Calculated properties

## HfOs (Pm-3m), +1% biaxial strain in the (111) plane
rev-vdW-DF2 results
volume: 17.1 A^3/atom
measured: unstrained HfOs (Pm-3m): volume 16.99 Å³/atom (diffraction)

## MoTi2N3 (P-3m1)
SCAN results
ΔHf: -1.39 eV per atom

## NbWC (P3m1)
PET-OMAD-S (machine-learned potential) results
frequency of the lowest Γ-point optical mode (negative values denote imaginary frequencies): 130.6 cm-1

## Cu2Ga3Al3 (P-4m2)
PBEsol results
density of states N(E) averaged over approximately EF ± 0.2 eV: 0.347 states/eV per atom